According to r2SCAN, the magnesium beryllium hydride MgBeH₄ [No. 40] has a density ρ of 1.04 g cm⁻³, a formation energy ΔEcp relative to the most competing phases of 38 meV atom⁻¹ and an E_coh of 2.62 eV atom⁻¹. According to an optimally tuned hybrid (PBE-based, with a spin-orbit correction), the zinc aluminum selenide ZnAl₂Se₄ [No. 38] has an offset of the lowest direct gap above the band gap, calculated with the optimally tuned hybrid of 0.17 eV. In the lab, CrF3 (R-3c) shows a density of 3.8 g/cm³ (288 to 298 K) and a cohesive energy of 4.35 eV per atom (heats of formation). At the PBE level, CrF3 [P63/mmc] shows a density ρ of 2.88 g cm⁻³, a formation energy ΔEcp relative to the most competing phases of 72 meV atom⁻¹ and an E_coh of 4.47 eV atom⁻¹. According to HSEsol, CsLaSiS₄ [No. 19] has a net spin moment of 0.0 Bohr magnetons per atom. According to PBE, LiScPd2 [Fm-3m] has a formation enthalpy of -0.7 eV atom⁻¹. At the r2SCAN+rVV10 level, NbSbTe₂ [No. 164] shows a cell volume per atom of 29 A^3/atom. According to evGW0, CaB₂O₂(OH)₄ [No. 15] has a calculated E_gap of 9.5 eV. Measurements on Ba2MgB6O12 (R-3) find an optical gap of 6.97 eV (single crystal, UV transmission cut-off). At the G0W0 with the Bethe-Salpeter equation (from r2SCAN) level, Ba₂MgB₆O₁₂ [No. 148] (remark: estimated for the indirect exciton, with the direct one at 7.54 eV) shows a calculated optical band gap (G0W0-BSE) of 7.18 eV.